DFT results

| crystal | symmetry | system | method | remark | ΔE<sub>f</sub> [eV atom⁻¹] | experiment |
|---|---|---|---|---|---|---|
| MnCo | P-6m2, hexagonal | - | DFT-PBE | doubtful: it includes the strain energy of another functional's geometry | 0.0 | - |
| Pd<sub>2</sub>Pt<sub>4</sub>Ge<sub>3</sub> | Amm2, orthorhombic | - | DFT (LDA) | - | -0.5 | - |
| Ba<sub>2</sub>CaReS<sub>6</sub> | I4/m, tetragonal | - | PET-OMat-S (machine-learned potential) | - | -1.2 | - |
| YBiSSe<sub>2</sub> | R3m, rhombohedral | - | DFT (LDA) | - | -1.2 | - |
| ordered Hf<sub>0.5</sub>Ti<sub>0.5</sub>Si<sub>2</sub> | F222, orthorhombic | - | DFT-r2SCAN | doubtful: it includes the strain energy of another functional's geometry | -0.5 | - |
| NiSe | P4/nmm | sheet, 1 layer | PET-OMat-S (machine-learned potential) | doubtful: it includes the strain energy of another functional's geometry | -0.2 | - |
| TaNb<sub>2</sub>Ge<sub>6</sub> | C222, orthorhombic | - | PET-MAD-S 1.6 (machine-learned potential) | - | -0.3 | - |
| CsPt<sub>2</sub>Se<sub>3</sub> | R-3m, rhombohedral | - | PET-MAD-S 1.6 (machine-learned potential) | - | -0.8 | - |
| MoReSe3S | - | sheet | PET-MAD-S 1.6 (machine-learned potential) | - | -0.5 | - |
| Fe3Co3Ni2Pd | P31m | - | DFT-PBEsol | - | 0.1 | - |
| sinoite (disilicon dinitride oxide) | - | - | SCAN | doubtful: it includes the strain energy of another functional's geometry | -1.9 | formation enthalpy -925 kJ/mol (sinoite, 298.15 K) |
| NaCl-type lanthanum phosphide | - | - | WC | doubtful: it includes the strain energy of another functional's geometry | -1.6 | formation enthalpy -72.2 kcal/mol, or -1.57 eV/atom (NaCl type) |
| ordered TiSi<sub>0.5</sub>Ge<sub>0.5</sub> | C2/m, monoclinic | - | DFT-PBEsol | - | -0.6 | - |
| W4SeTe7 | Pm | - | DFT (LDA) | doubtful: it includes the strain energy of another functional's geometry | -0.1 | - |
| NaY<sub>2</sub>CuS<sub>4</sub> | Cmcm, orthorhombic | - | DFT-PBEsol | - | -1.7 | - |
| ordered Pb<sub>3</sub>Sn<sub>2</sub>Se<sub>0.5</sub>S<sub>1.5</sub>Te<sub>3</sub> | C2, monoclinic | - | DFT (LDA) | - | -0.4 | - |
| ordered NiGe<sub>0.5</sub>Si<sub>0.5</sub> | P2<sub>1</sub>/m, monoclinic | - | DFT-PBE | - | -0.4 | - |
| WZrMo2Se8 | Pmm2 | - | optB88-vdW | doubtful: it includes the strain energy of another functional's geometry | -0.7 | - |
| ordered ZrGe<sub>0.5</sub>Si<sub>0.5</sub>O<sub>4</sub> | I-4, tetragonal | - | SevenNet-l3i5 (machine-learned potential) | - | -2.8 | - |
| TaCu | R-3m, rhombohedral | - | WC | doubtful: it includes the strain energy of another functional's geometry | 0.3 | - |
| Sb<sub>2</sub>InP<sub>3</sub> | P-6m2, hexagonal | - | MACE-MPA-0 (machine-learned potential) | - | 0.2 | - |
| ordered CuCl<sub>0.5</sub>Br<sub>0.5</sub> | Pmc2<sub>1</sub>, orthorhombic | - | DFT-PBEsol | - | -0.4 | - |
| ordered InTe<sub>0.5</sub>Se<sub>0.5</sub> | Cm, monoclinic | - | PBE+D3(BJ) | - | -0.4 | - |
| ZrPtSi2 | Pmn21 | - | DFT-PBEsol | - | -0.8 | - |
| A-type Y2O3 | P-3m1 | - | DFT (LDA) | - | -3.9 | Y2O3 (cubic, Ia-3): formation enthalpy -1905 kJ/mol (thermochemical tables) |
| Bi<sub>2</sub>CdS<sub>4</sub> | I-42d, tetragonal | - | DFT-PBE | - | -0.4 | - |
| La6In2CO | P4/mmm | - | MACE-MPA-0 (machine-learned potential) | - | -0.9 | - |
| GeBiInTe<sub>4</sub> | R3m, rhombohedral | - | rVV10 | - | -0.2 | - |
| HfMoN<sub>2</sub> | P-6m2, hexagonal | - | DFT-PBE | doubtful: it includes the strain energy of another functional's geometry | -1.1 | - |
| In<sub>3</sub>AsP<sub>2</sub> | P4mm, tetragonal | - | DFT-r2SCAN | doubtful: it includes the strain energy of another functional's geometry | -0.1 | - |
| Co<sub>2</sub>NiFe | P4/mmm, tetragonal | - | DFT (LDA) | doubtful: it includes the strain energy of another functional's geometry | 0.0 | - |
| Zn<sub>2</sub>PBr | R3m, rhombohedral | nanosheet, 1 layer | PET-OMat-S+D3(BJ) (machine-learned potential) | - | -0.4 | - |